First-principles data

Crystal & Space group & Functional & Volume per atom [Å³/atom] & experimental value \\
\hline
NiCu3Ga4Al4 & R3m & r2SCAN & 15.2 & - \\
Co3Mn7O11 & P21 & r2SCAN+U & 12.1 & - \\
Zr4CoNi & I422 & PBEsol & 17.6 & - \\
SnCl3 & R-3c & r2SCAN+rVV10 & 27.1 & - \\
FeMnVSi & F-43m & r2SCAN & 10.9 & - \\
ordered Cd0.25Zn0.75CN2 & C2 & r2SCAN+rVV10 & 13.6 & - \\
Sn3Ca & Pm-3m & r2SCAN & 26.6 & volume 26.49 Å³/atom (diffraction) \\
InSnS2 & R-3m & r2SCAN+rVV10 & 23.0 & - \\
In8Ba8O19 & Cm & r2SCAN & 17.4 & - \\
hafnium silicon telluride & P4/nmm & r2SCAN+D4 & 22.4 & volume 21.84 Å³/atom (diffraction) \\
GaAuCd2Te4 & I-4 & r2SCAN+rVV10 & 32.0 & - \\
GaSbSeS2 & Cmc2_1 & rev-vdW-DF2 & 25.2 & - \\